DFT results

BaHfAs2O8 (space group C2/m), at 16 GPa by r²SCAN+D3(BJ)-ATM => mean atomic volume 12.4 Å^3/atom
pyrite-type SnN2 by PET-OMAD-S (machine-learned potential) => mean atomic volume 10.9 Å^3/atom
Mo2Cr3Fe (space group R-3m) by PET-OMat-S (machine-learned potential) => mean atomic volume 12.8 Å^3/atom
CdAsP (space group P3m1) by r2SCAN => mean atomic volume 20.4 Å^3/atom
FrPtF6 (space group R-3m, no. 166) by HSE06 (remark: doubtful: the cell isn't fully relaxed) => mean atomic volume 20.4 Å^3/atom
Si2CN4 (space group Aea2, no. 41), biaxial ε_∥ = -1%, (001) plane by GFN1-xTB (tight binding) => mean atomic volume 14.2 Å^3/atom
CdBeSSe (space group P-4m2) by PBEsol => mean atomic volume 20.4 Å^3/atom
V4SnTe8 (space group F-43m) by r2SCAN (remark: doubtful) => mean atomic volume 28.3 Å^3/atom
Cd3Zn2Se2Te3 (space group R3m) by AM05 => mean atomic volume 30.0 Å^3/atom
TiTaWCu (space group F-43m) by PET-MAD-S 1.6 (machine-learned potential) => mean atomic volume 15.4 Å^3/atom
ScZrZnCd (space group I4/mmm, no. 139) by r2SCAN => mean atomic volume 20.1 Å^3/atom
Al2Ga2AsSb3 (space group Pmm2, no. 25) by PET-MAD-S 1.6 (machine-learned potential) => mean atomic volume 27.5 Å^3/atom
γ′-TiNi3 by HSE06 => mean atomic volume 11.3 Å^3/atom [experimental value: TiNi3 (P63/mmc): volume = 11.67 Å³/atom (diffraction)]
BaO (space group P63/mmc) by r2SCAN => mean atomic volume 24.9 Å^3/atom
BaZnO2 (space group R-3m, no. 166) by PBEsol => mean atomic volume 21.7 Å^3/atom [experimental value: BaZnO2 (P3121): volume = 16.84 Å³/atom (diffraction)]
ScCo3B2 (space group P6/mmm, no. 191) by PBEsol => mean atomic volume 9.9 Å^3/atom [experimental value: volume = 10.23 Å³/atom (diffraction)]
Mg4BeSe2Te3 (space group Imm2, no. 44) by r2SCAN => mean atomic volume 28.4 Å^3/atom
BaSr3Sn2Te6 (space group Cm, no. 8) by PBEsol => mean atomic volume 35.6 Å^3/atom
NbTaAl2 (space group Cmmm) by r2SCAN => mean atomic volume 16.6 Å^3/atom
MnFeSi8 (space group Cmmm, no. 65) by HSE06 (remark: doubtful) => mean atomic volume 14.4 Å^3/atom
Lu4S (space group R-3m, no. 166) by MACE-MPA-0 (machine-learned potential) => mean atomic volume 26.2 Å^3/atom
HfTaIr2 (space group Pm, no. 6) by LDA => mean atomic volume 16.2 Å^3/atom
Sr2ThAg2S5 (space group C2/m, no. 12) by rev-vdW-DF2 => mean atomic volume 23.9 Å^3/atom
CsRbZnTe (space group I-4m2, no. 119) by PET-OMat-S (machine-learned potential) => mean atomic volume 44.0 Å^3/atom
CaTiF6 (space group R-3, no. 148) by r²SCAN+D3(BJ)-ATM => mean atomic volume 17.4 Å^3/atom [experimental value: CaTiF6 (R-3m): volume = 16.99 Å³/atom (diffraction)]
ZnAl3 (space group P-6m2, no. 187) by PBEsol => mean atomic volume 15.9 Å^3/atom
MnHfF6 (space group R-3) by r²SCAN+rVV10 (remark: doubtful: it relaxed to a cell whose proportions differ from the given one's by over 8%) => mean atomic volume 14.1 Å^3/atom
W2MoRu (space group Fm-3m) by vdW-DF-C09 => mean atomic volume 15.2 Å^3/atom
Co2SnGe2 (space group P-3m1, no. 164) by HSE12s+SOC => mean atomic volume 14.9 Å^3/atom
TiSiC2 (space group P-4m2, no. 115), under 1.5 GPa by PET-OMat-S (machine-learned potential) => mean atomic volume 11.9 Å^3/atom
Sn5Ge2Pb3 (space group Imm2) by HSE06 => mean atomic volume 34.4 Å^3/atom
InAl4SbAs4 (space group R3m) by HSEsol+SOC => mean atomic volume 24.7 Å^3/atom